formula, space group, functional, result, experiment
orthorhombic Rb₂RhS₂, "Immm, no. 71", r2SCAN+rVV10, effective electron mass in the a direction 0.68 m_0; electron effective mass m_e* along the b direction 3.7 m_0; effective electron mass in the c direction 7.0 m_0, -
triclinic InIBr₂, "P-1, no. 2", r2SCAN + SOC, r2SCAN band gap with spin-orbit coupling 2.20 eV, -
monoclinic CuAl₂CrTi₂S₈, "Cm, no. 8", r2SCAN, average QTAIM atomic volume of Cu 13.5 Å^3; average QTAIM atomic volume of Al 5.2 Å^3; average QTAIM atomic volume of Cr 9.8 Å^3; average QTAIM atomic volume of Ti 9.6 Å^3; average QTAIM atomic volume of S 24.8 Å^3, -
orthorhombic Cu₇Ag, "Cmmm, no. 65", r2SCAN, silver electric field gradient (V_zz) 0.95 ×10²¹ V/m²; asymmetry parameter of the electric field gradient at Ag 0.69, -
Ti13Sn3, Amm2, r2SCAN, density of states at the Fermi energy 0.67 per eV per atom, -
orthorhombic CaZn₃, "Cmcm, no. 63", r2SCAN, imaginary part of the dielectric constant due to interband transitions at 3 eV 13; imaginary part of the dielectric constant due to interband transitions at 5 eV 3.7, -
VRuRh4, Cmmm, r2SCAN, real part of the relative permittivity at 633 nm -29; imaginary dielectric function ε_2(633 nm) 44, -
monoclinic Na₃Ga₂RhO₆, "C2/m, no. 12", r2SCAN, energy above hull (E_hull) 0.0 meV/atom; crystal binding energy relative to isolated atoms 4.44 eV atom⁻¹; density 5.43 g/cm^3, -
orthorhombic CsCu₅S₃, "Pmma, no. 51", r2SCAN, mean atomic volume 18.7 Å³/atom, "volume = 18.95 Å³/atom (300 K, diffraction)"
rock-salt CaO, "Fm-3m, no. 225", r2SCAN, bulk modulus divided by modulus of rigidity 1.43; longitudinal sound velocity v_L 8.19 km/s; speed of sound (transverse waves) 4.93 km/s; Debye velocity 5.45 km/s; θ_Debye 677 K; minimum lattice thermal conductivity 1.7 W/(m K), "longitudinal speed of sound = 8.12 km/s (rock salt, polycrystal), transverse speed of sound = 4.93 km/s (rock salt, polycrystal), Debye temperature = 654 K (lime, polycrystal, 298 K, from elastic constants, 98% dense)"
NbFe4Al3, P4/mmm, r2SCAN, imaginary part of the dielectric constant due to interband transitions at 0.5 eV 41; imaginary part of the dielectric constant due to interband transitions at 0.75 eV 32; imaginary part of the dielectric constant due to interband transitions at 1 eV 26; imaginary part of the dielectric constant due to interband transitions at 1.25 eV 20; imaginary part of the dielectric constant due to interband transitions at 1.5 eV 19; imaginary part of the dielectric constant due to interband transitions at 2 eV 19, -
tetragonal Ba₂MgGa₃Al₄, "P-4m2, no. 115", r2SCAN, imaginary part of the dielectric constant due to interband transitions at 0.5 eV 51; imaginary part of the dielectric constant due to interband transitions at 0.75 eV 37; imaginary part of the dielectric constant due to interband transitions at 1 eV 30; imaginary part of the dielectric constant due to interband transitions at 1.25 eV 22; imaginary part of the dielectric constant due to interband transitions at 1.5 eV 23; imaginary part of the dielectric constant due to interband transitions at 2 eV 30, -
cubic Co₇Ir, "Fm-3m, no. 225", r2SCAN, imaginary part of the dielectric constant due to interband transitions at 3 eV 17; imaginary part of the dielectric constant due to interband transitions at 5 eV 5.2, -
α-NaVO₃, -, r2SCAN + SOC, r2SCAN band gap with spin-orbit coupling 3.62 eV, "band gap = 3.1 eV (powder, 295 K, diffuse reflectance)"
Ba2Mg2B2TeO10, Cmce, r2SCAN + SOC, spin-orbit-induced spin splitting in the valence band 0.00 meV; VB spin-splitting coefficient α 0.00 eV Å; spin splitting of the conduction band 0.00 meV; spin-splitting parameter α of the conduction band 0.00 eV Å, -
tetragonal Y₂Ni₄ZnAs₃, "P-4m2, no. 115", r2SCAN, maximum ρλ over the transport axes 20.0 ×10⁻¹⁶ Ω m², -
orthorhombic C₅H₈LiNO₄, "P2₁2₁2₁, no. 19", r2SCAN+rVV10, occupation n_1s per H atom 0.6; mean energy of the filled hydrogen 1s states measured from the valence band edge -5.46 eV, -
monoclinic Ca₃PtZn, "P2₁/c, no. 14", r2SCAN, unscreened plasma frequency 2.68 eV; root-mean-square Fermi velocity 3.45 ×10⁵ m/s; ρ·λ 25.3 ×10⁻¹⁶ Ω m²; lowest plasma frequency ω_p 2.35 eV; plasma frequency along the direction where it is highest 3.00 eV; ρλ product along the best axis 20.7 ×10⁻¹⁶ Ω m², -
monoclinic Cu₅Au₆In, "P2/m, no. 10", r2SCAN, maximum ρλ over the transport axes 10.1 ×10⁻¹⁶ Ω m², -
triclinic C₁₅H₁₀O₂, "P-1, no. 2", r2SCAN+rVV10, average QTAIM atomic volume of C 10.3 Å^3; average QTAIM atomic volume of H 6.7 Å^3; average QTAIM atomic volume of O 16.4 Å^3, -
rhombohedral CuZnTe₂, "R3m, no. 160", r2SCAN+rVV10, "occupation n_3d per Cu atom 9.7; copper 3d band centre (filled states only, Fermi level at zero) -2.50 eV; occupation n_3d per Zn atom 10; zinc 3d band centre (filled states only, Fermi level at zero) -6.87 eV; occupation n_5s per Te atom 1.9; tellurium 5s band centre (filled states only, Fermi level at zero) -11.18 eV", -
triclinic ScTi₉N₉, "P-1, no. 2", r2SCAN, B_0 259 GPa, -
tetragonal Cs₄AuSe, "I4₁/amd, no. 141", r2SCAN, Au 5d partial density of states at the Fermi level per eV per Au atom 0.003; Se 4p partial density of states at the Fermi level per eV per Se atom 0.12, -
orthorhombic K₂CuVSe₄, "Fddd, no. 70", r2SCAN+rVV10, energy above hull (E_hull) 0.0 meV/atom; crystal binding energy relative to isolated atoms 3.76 eV atom⁻¹; density 3.95 g/cm^3, -
tetragonal Sr₂Pd₄SnSb₃, "P-4m2, no. 115", r2SCAN, density 7.73 g/cm^3, -
tetragonal Ag₁₂ZnAl₃, "P4/mmm, no. 123", r2SCAN, mean imaginary dielectric constant ε₂ due to interband transitions at wavelengths of 800 to 2500 nm 21, -
C12H22ClNO4, P21, r2SCAN+rVV10, occupation n_2p per C atom 2.8; mean energy of the filled carbon 2p states measured from the valence band edge -4.61 eV; occupation n_1s per H atom 0.7; mean energy of the filled hydrogen 1s states measured from the valence band edge -4.82 eV; occupation n_2p per O atom 4.6; mean energy of the filled oxygen 2p states measured from the valence band edge -3.61 eV, -
tetragonal In₂Te₅, "I4/m, no. 87", r2SCAN+rVV10, energy separation ΔE to the next valence band 0.23 eV, -
rhombohedral Mn₄Co₁₁Ge₅, "R-3m, no. 166", r2SCAN, "occupation n_4p per Ge atom 3.3; germanium 4p band centre (filled states only, Fermi level at zero) -4.76 eV", -
triclinic CH₂N₆O₂, "P-1, no. 2", r2SCAN+rVV10, elastic tensor component C11 39.3 GPa; elastic tensor component C12 13.0 GPa; elastic tensor component C13 9.6 GPa; elastic tensor component C22 19.9 GPa; elastic tensor component C23 11.2 GPa; elastic tensor component C33 20.8 GPa, -
monoclinic Ag₂RuO₂F₄, "C2/m, no. 12", r2SCAN+rVV10, minimum Ru–O interatomic distance 1.74 angstrom; minimum Ru–F interatomic distance 1.97 angstrom; minimum Ag–O interatomic distance 2.11 angstrom, -
Mn2FeGa, Fm-3m, r2SCAN, spectral position of the reflectivity minimum 480 nm; minimum reflectance of the dip 44 %, -